Computed values

Compound	Symmetry	System	Functional	Remark	Depth of the conduction band minimum below the vacuum level in semilocal DFT [eV]	Semilocal IP [eV]	measured
BiInO4	Cmmm	(010) surface	r2SCAN+rVV10	-	7.74	7.83	-
orthorhombic Ba2SiO4	No. 62	(001) facet	r2SCAN	-	-1.06	4.34	-
BaLa2MgO5	Immm	(013) surface	r2SCAN+rVV10	about 0.4 eV less on a face of like energy	1.96	4.92	-
BaSnO3	No. 15	(10-1) facet	r2SCAN	about 1.1 eV less on a face of like energy	3.98	6.81	BaSnO3 (Pm-3m): electron affinity = 3.91 eV, ionisation energy = 7.01 eV
wurtz-stannite Ag2CdGeS4	-	(010) facet	r2SCAN+rVV10	-	4.53	5.67	-
ilmenite CdTiO3	No. 148	(0001) facet	r2SCAN+rVV10	about 1.0 eV more on a face of like energy	2.52	6.00	-
CaMn2F6	No. 136	(110) facet	r2SCAN+rVV10	-	2.72	5.98	-
α-Fe2O3	R-3c	(01-12) surface	r2SCAN+U+rVV10	about 0.8 eV less on a face of like energy	3.87	6.31	Fe2O3 (hematite (alpha, corundum type), R-3c): ionisation energy = 6.6 eV (film, photoelectron spectroscopy); Fe2O3 (α, R-3c): electron affinity = 4.5 eV
BaNiTeO6	P312	(0001) surface	r2SCAN+U	a learned potential puts a cut that couldn't be used 0.21 J/m² lower	2.08	3.97	-
SiO2	No. 122	(110) facet	r2SCAN+rVV10	-	3.73	10.29	SiO2 (amorphous): ionisation energy = 9.4 eV; SiO2 (phase not stated): electron affinity = 0.9 eV
ordered MoTe1.5Se0.5	No. 156	(0001) facet	r2SCAN+rVV10	-	3.92	4.40	-
TbAgSe2	No. 109	(100) facet	r2SCAN+rVV10	a learned potential puts a cut that couldn't be used 0.10 J/m² lower; the crystal distorts in a learned potential; 4f levels left out	3.26	4.23	-
Bi3SbO7	No. 2	(110) facet	r2SCAN	-	1.98	4.82	-
CdGa4As4S	No. 160	(11-20) facet	r2SCAN+rVV10	-	4.09	5.16	-
Cu2CdSiSe2S2	C2	(100) surface	r2SCAN+rVV10	-	3.83	4.93	-
KTl4Se2I	I4/mcm	(001) surface	r2SCAN+rVV10	-	3.84	4.41	-